{"compound": "HfZrO4", "space_group": "I41/a", "system": "+1% uniaxial strain along [001]", "method": "PBE", "average electron effective mass [m_e]": 0.89}
{"compound": "Mg₄SnGeSi₂N₈", "space_group": "P1", "system": "+1% uniaxial strain along [001]", "method": "PBEsol", "atomic volume [Å³/atom]": 11.7}
{"compound": "WTiNb2O8", "space_group": "Pm", "system": "+0.5% uniaxial strain along [001]", "method": "PET-OMat-S (machine-learned potential)", "E_strain [meV atom⁻¹]": 0.122, "tension-positive uniaxial stress [GPa]": 0.659}
{"compound": "TaNbS₂Se₂", "space_group": "P3m1", "method": "PBE+D3(BJ)", "ΔHf [eV atom⁻¹]": -1.00}
{"compound": "HfTiO₄", "space_group": "P4̄m2", "system": "at 9 GPa", "method": "GLLB-SC", "remark": "doubtful", "hole eff. mass (directional harmonic avg.) [m_e]": 1.417}
{"compound": "Pb₄Sb₂S₅Te₂", "space_group": "R3̄m", "system": "-1.6% uniaxial strain along [1-100]", "method": "r²SCAN+rVV10", "cell parameter a [Å]": 4.140, "unit cell dimension c [Å]": 71.70, "density [g/cm^3]": 6.896, "mean nearest-neighbor separation [Å]": 2.944, "minimum first-shell distance around Sb [Å]": 2.917, "distance from Sb to its farthest first-shell neighbor [Å]": 2.968}
{"compound": "NiCr₂Se₄", "space_group": "Fd3̄m", "system": "+1.5% uniaxial strain along [001]", "method": "PBEsol", "remark": "doubtful", "D(E) averaged from about 0.4 eV below to about 0.4 eV above EF [states/eV per atom]": 0.548, "spin polarization near EF [%]": 57.64, "maximum local spin moment [μ_B]": 2.796}
{"compound": "1T-SnSSe", "method": "optB88-vdW", "lowest optical-branch frequency at the BZ center (negative for an imaginary mode) [cm⁻¹]": 131.5}
{"compound": "PbSnS₂", "space_group": "R3m", "method": "r2SCAN", "remark": "doubtful: it includes the strain energy of another functional's geometry", "ΔHf [eV atom⁻¹]": -0.38}
{"compound": "MoSiC₂", "space_group": "R3m", "method": "MS2", "D(E) averaged from about 0.2 eV below to about 0.2 eV above EF [states/eV per atom]": 0.366, "average Fermi velocity [10⁵ m/s]": 3.192}
{"compound": "Ti2Fe4PbC", "space_group": "R-3m", "method": "PET-OMat-S (machine-learned potential)", "lowest optical-branch frequency at the BZ center (negative for an imaginary mode) [cm⁻¹]": -293.3}
{"compound": "NiAuAg₆In₄", "space_group": "Cm", "method": "r2SCAN", "cell parameter a [Å]": 10.18, "cell parameter along the b axis [Å]": 9.659, "unit cell dimension c [Å]": 5.123, "density [g/cm^3]": 10.33, "mean nearest-neighbor separation [Å]": 2.834, "β angle of the conventional unit cell [degrees]": 119.6}
{"compound": "Ba₂TiPbO₆", "space_group": "Amm2", "method": "PW91", "calculated band gap Eg [eV]": 0.63}
{"compound": "Ba₂ScNbO₆", "space_group": "P4/mmm", "method": "PBEsol", "ΔHf [eV atom⁻¹]": -3.17}
{"compound": "MoV₃O₈", "space_group": "C2/m", "method": "PBEsol", "lowest optical-branch frequency at the BZ center (negative for an imaginary mode) [cm⁻¹]": -132.4}
{"compound": "WZ InP", "experiment": "InP (F-43m): volume 25.27 Å³/atom (diffraction)", "method": "GFN1-xTB (tight binding)", "atomic volume [Å³/atom]": 26.7}
{"compound": "Ga₃Al₃P₂As₄", "space_group": "P3m1", "method": "optB88-vdW", "average electron effective mass [m_e]": 0.10}
{"compound": "PbSbS2Br", "space_group": "C2/m", "system": "+2% uniaxial strain along [100], other dimensions held", "method": "HSE06@PBE", "calculated band gap Eg [eV]": 1.96}
{"compound": "KLaSn2O6", "space_group": "P4/mmm", "method": "PBE", "average electron effective mass [m_e]": 0.21}
{"compound": "MnTe", "space_group": "Fm-3m", "experiment": "MnTe (P63/mmc): ordered moment 4.35 μB (single crystal, for Mn, single-crystal neutron diffraction at 90 K)", "method": "HSE06", "remark": "not the ground state", "maximum local spin moment [μ_B]": 4.481}
{"compound": "Ga₃ScAl₂N₆", "space_group": "P31m", "method": "PBEsol", "calculated band gap Eg [eV]": 2.73}
{"compound": "cubic perovskite KCdF₃", "experiment": "KCdF3 (Pnma): volume 16.13 Å³/atom (diffraction)", "method": "PBE", "atomic volume [Å³/atom]": 17.9}
{"compound": "Ge3Si7", "space_group": "R3m", "system": "+1% biaxial strain in the (0001) plane", "experiment": "Si0.70Ge0.30 (alloy, amorphous): optical gap 1.5 eV (film, hydrogenated (a-Si1-xGex:H))", "method": "GFN1-xTB (tight binding)", "calculated band gap Eg [eV]": 0.30}
{"compound": "WSe₃", "space_group": "P4/ncc", "system": "-1% biaxial strain in the (001) plane", "method": "PBE+D3(BJ)", "average electron effective mass [m_e]": 0.30}